Simulation summary

revM06 run on Sc2Se3 (Immm), +0.5% uniaxial strain along [010] finished: computed band gap = 3.03 eV [observed: unstrained Sc2Se3 (Fddd): band gap 2.13 eV]
WC run on cubic PdIn (Pm-3m), uniaxially strained by +1.6% along [110], zero transverse strain finished: computed band gap = 0.00 eV [observed: unstrained PdIn (B2, Pm-3m): band gap 0 eV (a metal, no gap)]
HSE06 hybrid DFT run on tetragonal RuGa₃ (P4₂/mnm) finished: computed band gap = 0.78 eV
HSE06 hybrid DFT run on CoPt8 (I4/mmm), at 5 GPa finished: computed band gap = 0.00 eV
r2SCAN meta-GGA run on CaCdZn2S4 (Amm2), +0.75% uniaxial strain along [100] finished: computed band gap = 2.19 eV
r2SCAN meta-GGA run on tetragonal gadolinium orthovanadate (P4/nbm) finished: computed band gap = 2.58 eV
DFT (PBEsol) run on YTiB4 (Pmma), 2 + 2 superlattice finished: computed band gap = 0.00 eV
HSE06 hybrid DFT run on CaTiPd2 (P4/mmm) finished: computed band gap = 0.00 eV
r2SCAN+rVV10 run on Zn2SnSiO6 (R3), +2.4% biaxial strain in the (11-20) plane finished: computed band gap = 2.53 eV
EV93 run on hexagonal disodium disulfide (P-6m2) finished: computed band gap = 1.31 eV
PBE0 run on monoclinic NaICl₂ (C2/c), -1% equibiaxial strain in (001) finished: computed band gap = 3.57 eV
HSE06 hybrid DFT run on CaSnBr4 (C2/m) finished: computed band gap = 3.25 eV
HSE12 run on tetragonal TbRu₂B₂ (I4/mmm) finished: computed band gap = 0.00 eV
HISS run on rhombohedral InGa₅BAs₇ (R3m), -1.5% uniaxial deformation along [0001] finished: computed band gap = 0.43 eV
HLE17 run on trigonal Cd₃SSeTe (P3m1) finished: computed band gap = 0.00 eV
HSE06 hybrid DFT run on CsK4CuO2Se (P4/mmm) finished: computed band gap = 2.56 eV
HSE06 hybrid DFT run on double perovskite Ba₂LuBiO₆ finished: computed band gap = 3.60 eV
DFT-LDA run on monoclinic SrPdO₃ (C2/m), +1% equibiaxial strain in (010) finished: computed band gap = 1.20 eV
HSE06 hybrid DFT run on CuNbO3 (C2/m), -3% biaxial strain in the (100) plane finished: computed band gap = 2.34 eV [observed: unstrained CuNbO3 (C2/m): band gap 2.0 eV]
LC-ωPBE run on ZnAlSbTe (R3m), -2% uniaxial strain along [1-100] finished: computed band gap = 6.19 eV
DFT (PBEsol) run on VCrNbC3 (C2) finished: computed band gap = 0.00 eV
DFT (PBEsol) run on orthorhombic BaPt₃O₆ (Cmmm) finished: computed band gap = 0.00 eV
WC run on tetragonal Hf₃Si₂ (P4/mbm), +1% equibiaxial strain in (001) finished: computed band gap = 0.00 eV
HSE06 hybrid DFT run on tetragonal ordered Sr₀.₇₅Ca₀.₂₅S (P4/mmm) finished: computed band gap = 3.44 eV
HSE06+D3(BJ) run on trigonal ordered Hf₀.₅Zr₀.₅Se₁.₅Te₀.₅ (P3m1), uniaxially strained by -2.25% along [1-100], zero transverse strain finished: computed band gap = 0.00 eV
DFT-LDA run on rhombohedral InSi₂ (R-3m), in the InGa₂ lattice finished: computed band gap = 0.00 eV
HSE06 hybrid DFT run on trigonal mercury difluoride (P3m1) finished: computed band gap = 2.38 eV
GW (G₀W₀@r2SCAN) run on monoclinic ordered Al₂Se₁.₅S₁.₅ (Cm) finished: computed band gap = 2.67 eV
HSE12s run on lithium niobate-type zinc metagermanate finished: computed band gap = 4.17 eV
HSE06 hybrid DFT run on cubic Si₄Ge₃C (P-43m) (remark: doubtful) finished: computed band gap = 0.30 eV
HSE06 hybrid DFT run on SrNiO3 (Pm-3m) finished: computed band gap = 0.00 eV
B3LYP+SOC run on cubic Cu₆SnWS₈ (F-43m) finished: computed band gap = 1.87 eV